Simulation summary

With HSE06 hybrid DFT, we obtain for ordered Cs0.5K0.5MgHF2 (Pmmm, #47) a theoretical bandgap of 6.7 eV.
When PtS2 (P-3m1) is measured, the band gap is 0.7 eV (powder, quoted from Hulliger). Calculations on PtS2 (R-3m, #166) with HSE06+D3 yield a theoretical bandgap of 1.4 eV.
With r²SCANh, we obtain for Na2CaMg3Al2S8 (P1, #1) a theoretical bandgap of 4.6 eV.
With HSEsol, we obtain for Zn5Ga12O2N14 (Imm2, #44) a theoretical bandgap of 2.2 eV.
Calculations on NaSr6In2O6 (I4/mmm, #139) with r2SCAN meta-GGA yield a theoretical bandgap of 0.0 eV.
Measurements on Nb2O5 (U3O8 type) find a band gap of 3.3 eV. Calculations on zeta-Nb2O5 with HSE06 hybrid DFT yield a theoretical bandgap of 4.1 eV.
In experiments on Bi4Ge3O12 (I-43d), the band gap is 4.1 eV (eulytite, 298 K, approximate). Calculations on Bi4Ge3O12 (I-43d, #220) with HSE06 hybrid DFT yield a theoretical bandgap of 5.0 eV.
Calculations on KBa2CrO4(PO4) (R3m, #160) with HSE06 hybrid DFT yield a theoretical bandgap of 3.7 eV.
With r²SCAN+rVV10, we obtain for RuTeS (P213) a theoretical bandgap of 0.7 eV.
Calculations on NaGaSe2 (I-42d, #122) with r²SCANh yield a theoretical bandgap of 3.0 eV.
Calculations on HgGe4Te5 (P3m1, #156) with DD-RSH-CAM with spin-orbit coupling yield a theoretical bandgap of 0.6 eV.
Calculations on NiPtS2Br2 (P-3m1, #164) with HSE06 hybrid DFT yield a theoretical bandgap of 2.3 eV.
Calculations on AuGaO2 (P6_3/mmc, #194) with HSE06 hybrid DFT yield a theoretical bandgap of 1.1 eV.
With HSE06 hybrid DFT, we obtain for NaSbTeO6 (P321) a theoretical bandgap of 3.4 eV.
In experiments on GaS (3-layer polytype, R-3m), the band gap is 2.55 eV (film, room-temperature photoluminescence). Calculations on GaS (R-3m, #166) with HSE06 hybrid DFT yield a theoretical bandgap of 2.4 eV.
In the lab, Ge0.5Si0.5 (alloy, amorphous) shows an optical gap of 1.45 eV (film, hydrogenated a-Si,Ge:H, about 50 at.% Ge, glow discharge, Tauc plot). Calculations on ordered Ge0.5Si0.5 (P6_3mc, #186) with DD-r²SCANH with spin-orbit coupling yield a theoretical bandgap of 1.0 eV.
With HSE06 hybrid DFT, we obtain for SiS2 (P4/nmm, #129) a theoretical bandgap of 4.0 eV.
With TASK, we obtain for W2SiS6 (Aem2, #39) a theoretical bandgap of 1.9 eV.
With r2SCAN meta-GGA, we obtain for ZnAlB6 (Cmce, #64) a theoretical bandgap of 0.0 eV.
With HSEsol, we obtain for SrTa2Si4O14 (Amm2) a theoretical bandgap of 5.4 eV.
Calculations on 2H delafossite CuAlO2 with HSE06 hybrid DFT yield a theoretical bandgap of 3.5 eV.
With HSE06+D3, we obtain for ZnGa2GeAs4 (I-42m, #121) a theoretical bandgap of 1.4 eV.
Calculations on MgGeTeO6 (P312, #149) with G0W0 with spin-orbit coupling yield a theoretical bandgap of 3.0 eV.
Calculations on BaC2 (C2/m, #12) with r²SCAN+rVV10 yield a theoretical bandgap of 2.0 eV.
With GW (G₀W₀@r²SCAN), we obtain for ScAlO3 (R-3, #148) a theoretical bandgap of 7.6 eV.
With HSE06 hybrid DFT, we obtain for Rh3IrP4Te4 (R3, #146) a theoretical bandgap of 1.3 eV.
Calculations on Te8S (C2, #5) with HSE06 hybrid DFT yield a theoretical bandgap of 1.3 eV.
Calculations on Cu3TaTe4 (I-4c2, #120) with HSE06 hybrid DFT yield a theoretical bandgap of 1.2 eV.
With DD-r²SCANH with spin-orbit coupling, we obtain for orthorhombic ZnSiN2 (Pna2_1, #33) a theoretical bandgap of 5.6 eV.
Experimentally, Sn2SiS4 (monoclinic, P21/c) has a band gap of 2.0 eV. With G0W0 with spin-orbit coupling, we obtain for Sn2SiS4 (P2_1, #4) a theoretical bandgap of 2.6 eV.
Calculations on CsTa2RuTe2Se (P2_1/m, #11) with vdW-DF3-opt2 yield a theoretical bandgap of 0.0 eV.
Calculations on CsGaSO3Cl3F (P1, #1) with HSE06 hybrid DFT yield a theoretical bandgap of 6.2 eV.